Simulation summary

| Formula | Symmetry | Case | Functional | Remark | Result | measured |
|---|---|---|---|---|---|---|
| HfZrCoSi2 | C2/m | (010) surface plane, 7.7 Å slab | HSE06 | doubtful: it includes the strain energy of another functional's geometry | surface energy 2.69 J/m² | - |
| Hf5Sn4 | P63/mcm | neutral point defect Sn_Hf (14-fold site), 36 atoms/cell | PBEsol | - | density of states within about 0.4 eV of the Fermi level 0.510 states/eV per atom | - |
| YSb4Te7 | P-3m1 | point defect Pb_Sb (3-fold site), substituted fraction x = 1/12 | r2SCAN+rVV10 | - | density of states within about 0.4 eV of the Fermi level 0.341 states/eV per atom | - |
| Rb2AgCoCl6 | P-3m1 | - | WC | - | shear modulus (Hill average) 5.67 GPa; Young's modulus (Hill average) 14.81 GPa; elastic constant C11 29.35 GPa; elastic constant C12 8.34 GPa; elastic constant C13 1.57 GPa | - |
| TiIrO4 | - | slab cut parallel to the (110) plane, approximately 9 Å in thickness, {100}-oriented in the parent tetragonal frame, selenium in place of the outermost oxygen | PBEsol | - | density of states within about 0.2 eV of the Fermi level 0.515 states/eV per atom | - |
| Ca2MgRh2 | P4/mbm | - | PBEsol | - | energy of formation -0.31 eV per atom | - |
| LuPtSn | P-62m | (10-10) surface plane, 19.1 Å slab | r2SCAN+SOC | doubtful: it includes the strain energy of another functional's geometry | surface energy 1.44 J/m² | - |
| Pd2NiAu3Sn6 | C2/m | (110) surface plane, 8.1 Å slab | PBEsol | - | surface energy 1.01 J/m² | - |
| Ca2Pt2In3Sn | Cm | - | HSE06 | - | energy of formation -0.82 eV per atom | - |
| YCuPb | P63mc | - | r2SCAN+rVV10 | doubtful: it includes the strain energy of another functional's geometry | energy of formation -0.53 eV per atom | - |
| m-GaTe | - | 2D form, 2 ML | PBE0@PBE | - | calculated smallest direct gap 2.650 eV | GaTe (C2/m): band gap 1.67 eV (nanostructure, 4 layers, room-temperature photoluminescence peak) |
| Au3In4Sn2 | I-4m2 | (100) surface, 7.0 Å film | HSE06 | doubtful: it includes the strain energy of another functional's geometry | surface energy 0.62 J/m² | - |
| YbIr | - | slab cut parallel to the (110) plane, ≈12 Å thick, Ir → Pd substitution at the outermost Ir sites | HSE06 | - | calculated band gap 0.00 eV | - |
| K2TlCl3 | Immm | (001) surface plane, 20.0 Å slab | r2SCAN+D3(BJ)-ATM | - | electron affinity 0.93 eV | - |
| Zr2NbBi | P4/mmm | (110) surface, 7.8 Å film | HSE06 | - | work function 4.06 eV | - |
| Sc2Rh4Pt2B | I4/mmm | neutral point defect Pt_Rh, 36-atom simulation cell, with respect to the elemental phases | r2SCAN+SOC | doubtful: it includes the strain energy of another functional's geometry | defect formation energy -0.38 eV | - |